Simulation summary

Formula; Symmetry; System; Functional; Remark; Result; measured
Pb3Zr2TiO9; Pm, no. 6; ε_biax = -1% in the (001) plane; optB86b-vdW; -; computed band-gap energy 2.6 eV; -
CrTiNbN3; P-3m1, no. 164; P-3m1 ordering, 0% unlike pairs; GGA-PBE; -; "density of states N(E) averaged over approximately EF ± 0.4 eV 0.424 states/eV per atom; spin polarization ratio near the Fermi energy -1.42 %; largest atomic spin magnetic moment 2.546 μB"; -
Rb3CrBr6; I4/mmm, no. 139; at 8 GPa; AM05; -; magnetization M 0.3 μB/atom; -
Sn3SiO8; Cmmm; +3% uniaxial strain along [001]; PW91; -; computed lowest direct bandgap 0.222 eV; -
Tl2ZnZrS4; C2/m; +3% biaxial strain in the (001) plane; GGA-PBE; -; "orientationally averaged effective hole mass (harmonic average) 0.645 m_e; energy difference ΔE with respect to the unstrained lattice 7.902 meV atom⁻¹; average in-plane normal stress (+ tensile, − compressive) 1.645 GPa"; -
MoAl12; Im-3; -; GGA-PBEsol; -; V/N 16 Å3/atom; -
3R-moly disulfide; R3m, no. 160; ε_biax = +0.5% in the (0001) plane; PBE+D3(BJ); -; V/N 17 Å3/atom; unstrained MoS2 (R3m): volume 17.61 Å³/atom (diffraction)
Pb3GeSe4; -; nanosheet; LDA; -; formation energy per atom 0.0 eV atom⁻¹; -
WMoTeSe3; P1; +1% uniaxial strain along [001]; rVV10; doubtful: it relaxed to a cell whose proportions differ from the given one's by over 8%; computed lowest direct bandgap 1.007 eV; -
Ga2AlPSb2; P3m1, no. 156; ε_biax = +1.5% in the (0001) plane; GGA-PBEsol; -; computed band-gap energy 0.0 eV; -
ordered In0.5Ga0.5Te; P-6m2, no. 187; -; PBE+D3(BJ); -; "D_calc 5.618 g/cm^3; average nearest-neighbor distance ⟨dNN⟩ 2.694 Å; lattice parameter a 4.198 Å; unit cell dimension c 17.03 Å; mean distance between the tellurium site and the 3 closest atoms 2.774 Å"; -
RuV3O8; Cmmm, no. 65; -1.5% uniaxial strain parallel to [001]; GGA-PBE; doubtful; "lattice parameter a 6.554 Å; unit-cell edge length b 6.605 Å; unit cell dimension c 5.559 Å; D_calc 5.271 g/cm^3; average nearest-neighbor distance ⟨dNN⟩ 1.918 Å; minimum first-shell distance around O 1.905 Å"; -
WZrS4; P-6m2; -; LDA; -; V/N 19 Å3/atom; -
Pb2TiSnO6; P4/mmm; at 10 GPa; GGA-PBEsol; -; volumetric change -4.955 %; -
MnAu2; I4/mmm, no. 139; lattice fixed to that of BeAu2; LDA; -; "density of states N(E) averaged over approximately EF ± 0.2 eV 0.606 states/eV per atom; mean Fermi velocity ⟨vF⟩ 5.212 10⁵ m/s; spin polarization ratio near the Fermi energy -46.21 %; largest atomic spin magnetic moment 3.215 μB"; unstrained MnAu2 (CaC2 type, I4/mmm): ordered moment 3 μB (for Mn)
MnO2; Fd-3m; -; r²SCAN; -; largest atomic spin magnetic moment 2.615 μB; MnO2 (P42/mnm): ordered moment 2.34 μB (for Mn)